Calculated properties

HSE06 run on B2 IrAl (space group Pm-3m), -2.25% uniaxial strain along [001] finished: calculated bandgap energy = 0.00 eV
MS-B86bl run on La3FeBi (space group R3m) finished: calculated bandgap energy = 0.00 eV
AM05 run on Ti4N3O (space group Cmmm), fixed Zr4N3O cell finished: calculated bandgap energy = 0.00 eV
LDA run on Al5P2AsSb2 (space group R3m) finished: calculated bandgap energy = 0.43 eV
HSE06 run on Ti3Ta2NbCu3Ru3 (space group Cmm2) finished: calculated bandgap energy = 0.00 eV
HSE06 run on MgY2Cu (space group P4mm), on the lattice of MgY2Ag finished: calculated bandgap energy = 0.00 eV
GW (G0W0@r2SCAN) run on Na3Ag3Sb2 (space group R-3m) finished: calculated bandgap energy = 0.70 eV
HSEsol+SOC run on InGa3P3Sb (space group P3m1), -1.6% (11-20) biaxial strain (remark: doubtful: so small a gap may close between the k-points) finished: calculated bandgap energy = 0.08 eV
OFR2 run on RhCu2Zn4 (space group I4/mmm) finished: calculated bandgap energy = 0.00 eV
HSE06 run on TiGeTe (space group P4/nmm), fixed HfGeTe cell finished: calculated bandgap energy = 0.00 eV
HSE06 run on Ba2CaSeO6 (space group Fm-3m) finished: calculated bandgap energy = 4.48 eV
HSE06 run on Sc2AgGa3 (space group Pmm2) finished: calculated bandgap energy = 0.00 eV
HSE06 run on Cr4AlInB4 (space group C2/m) finished: calculated bandgap energy = 0.00 eV
DD-PBE0 run on MgCdO2 (space group R-3m), (0001)-plane biaxial strain: +2%, cell clamped out of plane finished: calculated bandgap energy = 2.96 eV
GW (G0W0@HSE06) run on beta-GaSe (space group P63/mmc), at 1 GPa finished: calculated bandgap energy = 2.17 eV [measured: GaSe (P63/mmc) at ambient pressure: band gap = 2.0 eV]
r2SCAN0 run on Zn4AlGa3P4O4 (space group P1) finished: calculated bandgap energy = 3.02 eV